Calculated properties

[PBEsol] orthorhombic lithium tantalum bismuth oxide Li₆TaBiO₈ [#42], -1% [010] uniaxial strain: conduction-band effective mass = 0.97 m0
[r2SCAN0] Sr3Mg2P4 [C2/m], -1% biaxial strain in the (100) plane (remark: doubtful): calculated band-gap energy = 1.3 eV
[OFR2] Nb2In [I4/mmm]: DOS within ~0.2 eV of EF = 0.817 states/eV per atom, mean Fermi speed = 3.430 10⁵ m/s
[DD-RSH-CAM] zinc-blende CdSe [F-43m], +2.25% uniaxial strain along [111], other dimensions held: calculated min. direct gap = 1.440 eV [expt.: unstrained CdSe (sphalerite, F-43m): band gap 1.7 eV (300 K, direct)]
[r2SCAN] monoclinic intermetallic Fe₃Ir₈ [#12], +2.25% shear deformation between [001] and [010] (remark: doubtful): ΔE vs. the undeformed cell = 4.251 meV atom⁻¹, shear stress τ = 4.418 GPa
[WC] cubic KBa₂O₆I [#225]: average volume per atom = 16 Å³/atom
[r2SCAN] Nb6AlGa [Amm2]: DOS within ~0.2 eV of EF = 0.532 states/eV per atom
[LDA] tetragonal scandium silver copper fluoride ScAgCu₂F₈ [#82], (001) in-plane biaxial strain of +3.6% (remark: doubtful): magnetization M = 0.0 Bohr magnetons per atom
[PBEsol+DMFT] hexagonal intermetallic Hf₃Pt₂CoAl₃ [#189]: largest persistent d-electron local moment in the paramagnet = 0.162 μ_B, maximum equal-time d-shell moment = 1.368 μ_B, mass enhancement m*/m = 1.088
[PBEsol] FeS [P-6m2], at 6 GPa (remark: not the ground state): DOS within ~0.2 eV of EF = 0.971 states/eV per atom, mean Fermi speed = 2.698 10⁵ m/s, DOS spin polarization near EF = -36.48 %, maximum atom-resolved spin moment = 1.871 μ_B, MAE per atom (> 0 for easy axis) = 0.319 meV atom⁻¹, K_MCA (> 0 for an easy axis) = 4.221 MJ/m³ [expt.: FeS (NiAs type, P63/mmc) at ambient pressure: magnetic anisotropy constant 0.01 MJ/m³; FeS (P-62c) at ambient pressure: ordered moment 3.21 μB (for Fe)]
[r2SCAN] UPtIn [P-62m], +4.5% biaxial strain in the (10-10) plane, other dimensions held: DOS within ~0.2 eV of EF = 1.030 states/eV per atom, DOS spin polarization near EF = 45.56 %, maximum atom-resolved spin moment = 2.516 μ_B
[r2SCAN] tetragonal intermetallic Cu₁₂Zn₃Sn [#123] (remark: doubtful: it includes the strain energy of another functional's geometry): ΔHf = 0.0 eV/atom
[r2SCAN] trigonal ordered PbS₀.₅Se₀.₅ [#156], using the Hg₂SSe cell parameters: average nearest-neighbor distance = 2.747 angstrom, average nearest-neighbor distance at the 4-coordinate Pb site = 2.892 angstrom
[HSE06] trigonal Ti₂NbSe₃Te₃ [#156], using the Hf₂NbSe₃Te₃ cell parameters: calculated band-gap energy = 0.0 eV
[r2SCAN+D3(BJ)] triclinic C₁₂H₁₆Cl₄N₂O₆Pt [#2], P = 4 GPa: conduction-band effective mass = 1.57 m0
[r2SCAN+D3(BJ)] triclinic WSeTe [#2], atomic ordering with P1̄ symmetry (remark: doubtful: two programs disagree under rev-vdW-DF2): E − E(C2/m ordering) = 47.98 meV atom⁻¹
[PET-OMat-S (machine-learned potential)] Ni8As2P [C2/m]: ΔHf = -0.3 eV/atom
[PBEsol] orthorhombic intermetallic MnFeCo₂Ni [#42], (001) in-plane biaxial strain of -1.2%: longest Co bond length in the first coordination shell = 2.414 angstrom, out-of-plane strain normal to (001) = 0.926 %
[r2SCANh] nickel orthosilicate spinel, -1.5% uniaxial deformation along [111], cell otherwise fixed: calculated band-gap energy = 3.9 eV
[rigid-ion Morse (force field)] rocksalt nickel(II) oxide, (001) in-plane biaxial strain of +0.8% (remark: not the ground state): lowest optical phonon frequency at Γ (imaginary shown as negative) = 326.6 cm^-1
[HSE06] KAlTe2 [P42/m], +3% biaxial strain in the (001) plane: calculated band-gap energy = 2.8 eV
[LDA] tetragonal intermetallic ScTiFe₂ [#123]: calculated band-gap energy = 0.0 eV
[WC] orthorhombic lanthanum copper oxide La₂Cu₂O₅ [#55]: DOS within ~0.4 eV of EF = 0.246 states/eV per atom
[r2SCAN+D3(BJ)] ScHSSe [Cmc21]: calculated min. direct gap = 1.824 eV
[HSE06] tetragonal ordered Ba₀.₇₅Ca₀.₂₅S [#123]: unit-cell edge length a = 4.441 angstrom, lattice parameter c = 12.47 angstrom, volumetric mass density = 3.920 g/cm3, average nearest-neighbor distance = 3.016 angstrom
[mTASK] rhombohedral SnPTe₃ [#148] (remark: doubtful: the gap is so narrow that the bands may be crossed or inverted): calculated min. direct gap = 0.165 eV
[r2SCAN] AuCd-type NbPt, +2.4% shear deformation between [010] and [001]: DOS within ~0.2 eV of EF = 0.835 states/eV per atom, mean Fermi speed = 4.148 10⁵ m/s, ΔE vs. the undeformed cell = 2.007 meV atom⁻¹, shear stress τ = 1.638 GPa
[r2SCAN] orthorhombic SnHg₂STe₂ [#44]: ΔHf = -0.2 eV/atom
[r2SCAN] hexagonal hafnium nickel germanide HfNi₆Ge₆ [#191], (0001) in-plane biaxial strain of +1.5%: unit-cell edge length a = 5.144 angstrom, lattice parameter c = 7.663 angstrom, volumetric mass density = 9.138 g/cm3, average nearest-neighbor distance = 2.441 angstrom, shortest bond length from Ni to its first coordination sphere = 2.420 angstrom, longest Ni bond length in the first coordination shell = 2.664 angstrom
[PET-OMAD-S (machine-learned potential)] Zr2Cu3AgGe4 [C222]: lowest optical phonon frequency at Γ (imaginary shown as negative) = 27.68 cm^-1
[HSE06] monoclinic intermetallic Hf₂IrAl₅ [#12], using the Ti₂IrAl₅ cell parameters: calculated band-gap energy = 0.0 eV
[r2SCAN] CaSnO3 [I4/mcm], on the lattice of SrSnO3: calculated band-gap energy = 2.4 eV [expt.: unstrained CaSnO3 (Pnma): band gap 4.4 eV (powder, diffuse reflectance)]